{"formula": "tetragonal Br2Te", "sg": "P4_2/mnm, #136", "case": "under 2 GPa", "xc": "r2SCAN+D4", "conduction-band effective mass [m_e]": 0.38}
{"formula": "orthorhombic BaSi", "sg": "Cmcm, #63", "xc": "r2SCAN+D4", "electronic density of states near the Fermi level (within about 0.2 eV) [states/eV per atom]": 0.246}
{"formula": "La2WSe6", "sg": "R-3", "case": "at 1.5 GPa", "xc": "PBE", "electronic density of states near the Fermi level (within about 0.2 eV) [states/eV per atom]": 0.467}
{"formula": "rhombohedral MgPbSe2", "sg": "R-3m, #166", "case": "under 1 GPa", "xc": "PBEsol", "atomic volume [Å^3/atom]": 23.9}
{"formula": "C54 TiSi2", "sg": "Fddd", "xc": "PBE", "atomic volume [Å^3/atom]": 14.2, "measured": "volume = 14.14 Å³/atom (diffraction)"}
{"formula": "monoclinic ordered Ga0.5Al1.5O3", "sg": "Cm, #8", "xc": "PBEsol", "lattice parameter a [angstrom]": 11.95, "cell parameter along the b axis [angstrom]": 2.960, "c-axis lattice parameter [angstrom]": 5.682, "density ρ [g/cm³]": 4.195, "average nearest-neighbor distance [angstrom]": 1.801, "conventional unit cell angle β [deg]": 103.8}
{"formula": "cubic Mo2Ni", "sg": "Fm-3m, #225", "xc": "r2SCAN", "E_f [eV/atom]": 0.73}
{"formula": "monoclinic La2LuO6Y", "sg": "Pm, #6", "case": "-3% axial strain in the [100] direction", "xc": "PBE", "longest Lu–neighbour distance in the first coordination sphere [angstrom]": 2.347, "strain averaged over the two transverse directions [%]": 0.809}
{"formula": "rhombohedral C5Hf8", "sg": "R-3m, #166", "case": "with the lattice vectors of Ti8C5", "xc": "rev-vdW-DF2", "remark": "doubtful: the average over energy may be far from the value at the Fermi level itself, and can even change the other way", "electronic density of states near the Fermi level (within about 0.4 eV) [states/eV per atom]": 0.364}
{"formula": "trigonal Au3CdSn", "sg": "P3m1, #156", "case": "sheared by +3.6% between the [11-20] and [0001] axes", "xc": "PBEsol", "calculated E_g [eV]": 0.00}
{"formula": "trigonal C3Nb4Zr2", "sg": "P-3m1, #164", "xc": "PET-OMat-S (machine-learned potential)", "bulk modulus B_0 [GPa]": 179}
{"formula": "monoclinic ordered Ta1.5Nb0.5O5", "sg": "Pm, #6", "xc": "PET-OMAD-S (machine-learned potential)", "atomic volume [Å^3/atom]": 13.8}
{"formula": "rock salt BrK", "sg": "Fm-3m, #225", "xc": "r2SCAN", "hole effective mass (harmonic mean over directions) [m_e]": 1.397}
{"formula": "orthorhombic O6Pb2SnZr", "sg": "Pmm2, #25", "xc": "HSE06", "calculated E_g [eV]": 3.42}
{"formula": "rhombohedral CoNiSi3Ti", "sg": "R3m, #160", "xc": "PET-OMat-S (machine-learned potential)", "bulk modulus B_0 [GPa]": 151}
{"formula": "cubic AgCs2F6Rb", "sg": "Fm-3m, #225", "xc": "PET-MAD-S 1.6 (machine-learned potential)", "E_f [eV/atom]": -2.31}
{"formula": "rhombohedral ordered PbSe0.75Te0.25", "sg": "R-3m, #166", "xc": "PBEsol", "lattice parameter a [angstrom]": 4.375, "c-axis lattice parameter [angstrom]": 42.85, "density ρ [g/cm³]": 8.369, "average nearest-neighbor distance [angstrom]": 3.075}
{"formula": "TaC", "sg": "P63mc", "case": "started as P63mc (form 2)", "xc": "r2SCAN", "remark": "doubtful: it includes the strain energy of another functional's geometry", "E_f [eV/atom]": -0.21, "measured": "TaC (Fm-3m): formation enthalpy = -35 kcal/mol (298 K)"}
{"formula": "rhombohedral AlCuO2", "sg": "R3m, #160", "case": "under 1.5 GPa", "xc": "LDA", "atomic volume [Å^3/atom]": 10.5, "measured": "AlCuO2 (R-3m) at ambient pressure: volume = 10.04 Å³/atom (diffraction)"}
{"formula": "tetragonal ordered Sr0.5Ca0.5Mo0.5W0.5O4", "sg": "I-4, #82", "case": "under biaxial strain of +3% in the (001) plane", "xc": "PET-MAD-S 1.6 (machine-learned potential)", "energy relative to the unstrained structure [meV/atom]": 10.98, "⟨σ_∥⟩ (tension positive) [GPa]": 3.961}
{"formula": "Ga4AlSbAs4", "sg": "I-4m2", "xc": "PBE+D3(BJ)", "conduction-band effective mass [m_e]": 0.03}
{"formula": "trigonal ordered Mg2Ge0.5Si0.5O4", "sg": "P3m1, #156", "xc": "PBE", "remark": "without LO-TO splitting", "highest optical phonon frequency at Γ [cm^-1]": 910}
{"formula": "ScPb2PS6", "sg": "Fm-3m", "xc": "PET-OMAD-S (machine-learned potential)", "lowest optical phonon frequency at Γ (imaginary shown as negative) [cm^-1]": -155.0}
{"formula": "tetragonal SeTl", "xc": "r2SCAN", "calculated E_g [eV]": 0.36, "measured": "band gap = 0.75 eV (tetragonal)"}